Within GFN1-xTB (tight binding), Ga₃AlO₆ (gallium aluminum oxide) (Cm) (pressurized to 7.5 GPa) is found to have a volume of 10.5 Å³/atom.

LaBiFe₂O₆ (lanthanum bismuth iron oxide) (R32) was studied in PBEsol, where its density equals 8.293 g/cm³, its mean distance to the nearest neighbour equals 2.027 Å, its lattice constant a equals 5.445 Å, its lattice constant c equals 13.00 Å and its mean distance from the Fe site to its 6 nearest neighbours equals 1.935 Å.

MoCoSi4 (P4/mmm) was studied in PBE, where its lowest optical phonon at the zone centre (negative if imaginary) equals 180.4 cm⁻¹.

Ti₂TaN₃ (titanium tantalum nitride) (Immm) was studied in PBEsol, where its formation energy equals -1.70 eV/atom.

As1 In1 O4 (P3₁21) was studied in PBEsol, where its calculated band gap equals 2.37 eV.

When unstrained InN (P63mc) is measured, the volume is 15.39 Å³/atom (diffraction). wurtzite InN (P63mc) (-1% uniaxial strain along [0001]) was studied in PBEsol, where its volume equals 15.3 Å³/atom.

intermetallic PtCo₅Pd₂ (P3m1) was studied in LDA, where its volume equals 11.9 Å³/atom.

Ag1 Cl1 In1 P1 (P3m1) ((101̄0) plane strained biaxially by +4.5%) was studied in PBEsol, where its volume equals 26.9 Å³/atom.

intermetallic Ti₂NiCu (P2₁/m) was studied in LDA, where its lowest optical phonon at the zone centre (negative if imaginary) equals 120.4 cm⁻¹.

Within PBEsol, HfTiIr₂Si₄ (hafnium titanium iridium silicide) (Pm) ((001) plane strained biaxially by -1%) is found to have a volume of 14.4 Å³/atom.

In experiments on unstrained SnO2 (P42/mnm), the volume is 11.92 Å³/atom (diffraction). Within PBE, rutile SnO2 (P42/mnm) (-1.5% uniaxial strain along [001]) is found to have a volume of 12.6 Å³/atom.

ScNbInC (scandium niobium indium carbide) (P6̄m2) was studied in PET-OMat-S (machine-learned potential), where its bulk modulus equals 107 GPa.

Within PBEsol, intermetallic SrMg₂Bi₂ (P3̄m1) (at the lattice parameters of CaMg₂Bi₂) is found to have a bulk modulus of 47 GPa.

A sheet of Cd1 S3 Si1 was studied in PET-OMat-S (machine-learned potential) (remark: doubtful: it includes the strain energy of another functional's geometry), where its formation energy equals -0.23 eV/atom.

CuWO₃ (copper tungsten oxide) (Pm3̄m) was studied in PBEsol, where its density of states within about 0.2 eV of the Fermi level equals 0.230 states/eV per atom.

When unstrained ScTlS2 (P63/mmc) is measured, the band gap is 1.51 eV (optical). Within HSE06, ScTlS₂ (scandium thallium sulfide) (P6₃/mmc) ((101̄0) plane strained biaxially by +1%) is found to have a calculated band gap of 1.41 eV.

Within LDA, NbSeTe (P-6m2) (+0.75% shear strain between [11-20] and [0001]) is found to have a density of states within about 0.2 eV of the Fermi level of 1.067 states/eV per atom.

Within LDA, In₅GaSb₆ (indium gallium antimonide) (C2/m) (shear strain of +3.6% between the [010] and [001] directions) is found to have a calculated band gap of 0.00 eV.

intermetallic Nb₃MoCo₁₂ (P4/mmm) ((001) plane strained biaxially by -1%) was studied in PBE, where its strain normal to the (001) plane equals 0.909 %.

Within PBEsol, intermetallic RhCo (P6̄m2) ((0001) plane strained biaxially by +1%) is found to have a magnetic moment of 1.21 μB/atom.

ZrSi3C4 (P3m1) was studied in GFN1-xTB (tight binding), where its electron effective mass equals 3.22 m_e.

TaNbMo₂C₂ (tantalum niobium molybdenum carbide) (P3m1) was studied in PBEsol, where its resistivity times mean free path, ρλ (along c) equals 10.44 10⁻¹⁶ Ω m².

intermetallic Co₇FeNi₈ (Fmmm) was studied in LDA (remark: doubtful: it includes the strain energy of another functional's geometry), where its formation energy equals 0.05 eV/atom.

Experiment gives K (Im-3m) a C44 of 1.88 GPa (single crystal) and a Poisson's ratio of 0.381 (Voigt-Reuss-Hill average of measured elastic constants). body-centered cubic K was studied in PBE+D4, where its elastic constant C44 equals 3.03 GPa and its Poisson's ratio (Hill average) equals 0.399.

K2AuAs (Cmcm) was studied in GW (G0W0@PBEsol), where its calculated band gap equals 1.51 eV.

Within optB88-vdW, perovskite-type RbNbO₃ (Amm2) (remark: without LO-TO splitting) is found to have a highest zone-center phonon of 625 cm-1.

Within PBE, Ba₂TiSnO₆ (barium titanium tin oxide) (P4/mmm) ((001) plane strained biaxially by +3%) is found to have a calculated smallest direct gap of 1.630 eV.

Within r²SCAN+D3(BJ)-ATM, a sheet of GaSe (-1.5% uniaxial strain in its plane, at right angles to a shortest lattice vector) is found to have an ionization potential of 6.07 eV.

A sheet of WMoSe₄ (tungsten molybdenum selenide) (isotropic in-plane strain of +1.5%) was studied in Stillinger-Weber (force field), where its energy relative to the unstrained cell equals 6.217 meV/atom and its mean in-plane stress, positive in tension equals 2.048 N/m.

Within PBEsol, N2 O1 Si2 (Cmc2₁) (+3% biaxial strain in (001), no Poisson relaxation) (remark: doubtful) is found to have an energy relative to the unstrained cell of 24.82 meV/atom.

Within LAK, NaLiTe (sodium lithium telluride) (Pnma) is found to have a calculated band gap of 3.40 eV.

Within r²SCAN, zinc-blende CdO is found to have a shear modulus (Hill average) of 15.65 GPa, a Young's modulus (Hill average) of 44.74 GPa, an elastic constant C11 of 113.8 GPa, an elastic constant C12 of 101.7 GPa, an elastic constant C44 of 29.01 GPa and a Poisson's ratio (Hill average) of 0.429.